At the revTPSS level, the S_C defect (site 3 of 3) in Hf2CN (C2) (site fraction 1/9) shows a mean density of states in a window of roughly ±0.4 eV centred on EF of 0.225 states/eV per atom. At the LDA level, a neutral C vacancy (next to 6 Zr) in Zr3TiC4 (Pm-3m) (32-atom cell) shows a mean density of states in a window of roughly ±0.4 eV centred on EF of 0.216 states/eV per atom. According to r²SCAN, a sheet of TaWTe3S has a mean density of states in a window of roughly ±0.4 eV centred on EF of 0.511 states/eV per atom and an enthalpy of mixing from the two-dimensional end members TaWS4 and TaWTe4 of the same structure type of 30.45 meV atom⁻¹. At the PBE level, Ge2Si3 (Imm2) shows a lattice parameter a of 3.942 Å, a unit-cell edge length b of 3.944 Å and a c-axis length of 27.84 Å. According to LAK, a (11-20)-oriented In2NP surface (P3m1) (5.8 Å thick) (remark: doubtful: it includes the strain energy of another functional's geometry) has a surface energy of 0.67 J m-2. At the r²SCAN level, In2Sc2Y4SN7 (Imm2) (two solute atoms far from each other) (remark: doubtful) shows a defect pairing energy (negative when pairing is favourable) of 0.094 eV. According to r²SCAN+D4, the neutral V_B defect (site 2 of 3) in Al2GaB3N6 (Cm) (36-atom supercell, referenced to the pure elements) (remark: doubtful: it includes the strain energy of another functional's geometry) has a defect formation energy of 6.74 eV. At the LDA level, the (100) surface of SnGe (tin germanide) (Pmma) (H-terminated 10.8 Å slab) shows a calculated electronic band gap of 0.34 eV. At the LDA level, the Sb_Sn defect (14-fold site) in intermetallic Ni4AgCuSn2 (P4/mmm) (12.5% Sb-doped) shows a mean density of states in a window of roughly ±0.4 eV centred on EF of 0.542 states/eV per atom. At the LDA level, the N_S defect (site 3 of 8) in ZrSnS4 (zirconium tin sulfide) (P3m1) (site fraction 1/24) (remark: doubtful) shows a net magnetic moment of the simulation cell (spin only) of 1 μ_B. At the SevenNet-l3i5 (machine-learned potential) level, the neutral V_O defect (3-fold site) in YNbO4 (yttrium niobium oxide) (P2/c) (24-atom supercell, referenced to the pure elements) shows a defect formation energy of 5.93 eV. At the PBEsol level, a (110)-oriented rock salt ScS surface (Fm-3m) (9.1 Å thick) shows an electron work function of 3.13 eV. At the r²SCAN level, Y substituting for Zr (site 2 of 2) in HfZr3O8 (Amm2) (1 in 6) shows a calculated widest DOS gap near the Fermi level EF of 4.638 eV and a calculated E_LUMO − E_HOMO of 0.000 eV. According to vdW-DF2, the neutral V_Mg defect in LiMgAs (lithium magnesium arsenide) (F-43m) (48-site supercell) (remark: doubtful: the moment doesn't fit the electron count, so bands are partly filled on this k-mesh) has a net magnetic moment of the simulation cell (spin only) of 0.888 μ_B and a highest spin magnetic moment among all atomic sites of 0.101 μ_B. At the HSE06 level, the In_Mg defect in SrMg2As2 (strontium magnesium arsenide) (P-3m1) ((0001) biaxial strain ε∥ = -3% (ordered-cell indexing), 25% In) (remark: doubtful: the moment doesn't fit the electron count, so bands are partly filled on this k-mesh) shows a calculated widest DOS gap near the Fermi level EF of 0.562 eV, a calculated E_LUMO − E_HOMO of 0.000 eV, a net magnetic moment of the simulation cell (spin only) of 0.870 μ_B and a highest spin magnetic moment among all atomic sites of 0.170 μ_B. At the r²SCAN level, the neutral V_Zr defect (site 3 of 4) in Zr6CN5 (P2/m) (24-atom supercell, referenced to the pure elements) (remark: doubtful: it includes the strain energy of another functional's geometry) shows a defect formation energy of 4.04 eV. At the vdW-DF-cx level, a (11-20)-oriented Ge3C surface (P3m1) (7.2 Å thick) (remark: doubtful: it includes the strain energy of another functional's geometry) shows a surface energy of 0.63 J m-2. Experimentally, AlGaO3 (alloy, R-3c) has a band gap of 6.45 eV (film, XPS energy-loss onset). According to PBE+D4, the (11-20) surface of AlGaO3 (R3c) (4.9 Å film) has a calculated electronic band gap of 2.18 eV. According to PBE, RbH2PO4 (P21/m) has an average nearest-neighbor distance around Rb (CN = 17) of 3.294 Å. According to LDA, a (11-20)-oriented Si3CGe2 surface (P3m1) (5.4 Å thick) has an electron work function of 5.03 eV. According to revPBE+D3(BJ), the (11-20) surface of MgCdZn3S5 (R3m) (7.8 Å film) has a conduction band minimum below the vacuum level of 3.10 eV. At the MACE-MPA-0 (machine-learned potential) level, the neutral Ti_Nb defect in TiNbC2 (titanium niobium carbide) (R-3m) (28-atom supercell, referenced to the pure elements) shows a defect formation energy of -0.67 eV. At the HSE06 level, Mg4ZrSnO8 (magnesium zirconium tin oxide) (P2/m) shows a calculated widest DOS gap near the Fermi level EF of 5.277 eV and a calculated E_LUMO − E_HOMO of 5.277 eV. At the vdW-DF level, In2Al3As5 (C2) shows a volume per atom of 27.1 Å³ per atom.